First-principles data

the Hf-Ti-Al compound Hf2Ti5Al13 (space group P4/mmm) was studied in r²SCAN (remark: the magnetic order is undecided), where its net moment equals 0.05 μB/atom. B2AsP (space group P-4m2) was studied in HSE, where its theoretical band gap equals 1.61 eV. YRhAuSi (space group Cmcm) was studied in GGA-PBEsol, where its volume equals 18.3 Å³/atom. Within r²SCAN, the RbAgZrTeS2(21-1) surface (space group P21/m) is found to have an ionization energy of 4.34 eV. Within r2SCAN+U+rVV10, a (10-12) slab of thallium titanium fluoride (Tl2TiF6) (space group P-3m1) is found to have a surface energy of 0.29 J/m2. MgHg2Cd8TcS12 (space group P1) was studied in r2SCAN+rVV10, where its shear modulus equals 15 GPa and its Young's modulus equals 40 GPa. copper aluminum telluride (space group Pna21) was studied in HSE, where its theoretical band gap equals 2.16 eV. Experiment gives CuAlTe2 (chalcopyrite, I-42d) a band gap of 2.06 eV (300 K). Within r²SCAN, Tc6CoIr3 (space group P21/m) is found to have a density of 14.71 g/cm³ and a states at Fermi level of 0.57 per eV per atom. KFeSi4O10 (space group P21212) (element: Li) was studied in derived from the filling of voids (a learned potential's choice of filling), where its capacity on filling it with Li equals 72 mAh/g. Within r2SCAN+rVV10, Ge3Mo2O12 (space group P2/m) is found to have a bulk modulus of 96 GPa. barium tungsten sulfide (BaWS4) (space group P21/c) was studied in r²SCAN, where its net moment equals 0.00 μB/atom. hafnium tantalum iridium germanide (HfTa3Ir4Ge4) (space group P-43m) (non-spin-polarized) was studied in r²SCAN, where its volume equals 18.1 Å³/atom. Pd3Te2 (space group Cmcm) was studied in r2SCAN+rVV10, where its shear modulus equals 29 GPa and its Young's modulus equals 80 GPa. gold gallium selenide (AuGaSe2) (space group I-42d) was studied in r2SCAN+rVV10, where its energy of formation equals -0.35 eV/atom. Within r²SCAN, lanthanum trialuminide (space group Cmcm) is found to have a density of 4.04 g/cm³, an energy above competing phases of 9 meV/atom, a cohesive energy of 4.15 eV/atom and a states at Fermi level of 0.22 per eV per atom. In experiments on LaAl3 (P63/mmc), the density is 4.12 g/cm³ (X-ray density). Within r2SCAN+rVV10, Ba3AlO3NH2 (space group Pnma) is found to have a volume of 16.1 Å³/atom. Within r²SCAN, calcium molybdenum arsenide (CaMo2As2) (space group P-6m2) is found to have a bulk modulus of 59 GPa. Sc6Ta3C6S2Cl (space group P-3m1) was studied in r²SCAN, where its bulk modulus equals 168 GPa. Within r2SCAN+D4, the Lu4SeSI4(0001) surface (space group R-3m) is found to have a surface energy of 0.09 J/m2. Within GW (G0W0@r2SCAN), 51R-silicon carbide (space group R3m) is found to have a theoretical band gap of 3.31 eV. Measurements on SiC (6H, P63mc) find a band gap of 3.0 eV (UV-Vis-NIR transmission). potassium disilicate (space group Pccn) was studied in r²SCAN, where its density equals 2.44 g/cm³, its energy above competing phases equals 37 meV/atom and its cohesive energy equals 5.51 eV/atom. When K2Si2O5 (phase not stated) is measured, the density is 2.5 g/cm³. Within r2SCAN+rVV10, a (110) slab of calcium mercury cadmium fluoride (CaHg2Cd3F12) (space group Pmm2) is found to have a surface energy of 0.57 J/m2. Within r2SCAN+rVV10, ordered Mg0.75Zn0.25Se (space group Pmn21) is found to have a bulk modulus of 54 GPa. ZnNiP2S6 (space group P2/m) was studied in r2SCAN+rVV10, where its density equals 3.28 g/cm³, its energy above competing phases equals 4 meV/atom and its cohesive energy equals 3.69 eV/atom.